Calculated properties

cubic Pd3Sb4Tb3 (I-43d) by r2SCAN meta-GGA -> mean atomic volume 23.4 Å^3/atom
trigonal CeS2Sc (P-3m1) by DFT (PBE) -> mean atomic volume 20.9 Å^3/atom
Sr2MnTeO6 (P21/c) by HSE06 hybrid DFT -> mean atomic volume 13.0 Å^3/atom
UPS (P4/nmm) by r2SCAN+rVV10 -> mean atomic volume 19.7 Å^3/atom; vs experiment: volume 19.34 Å³/atom (diffraction)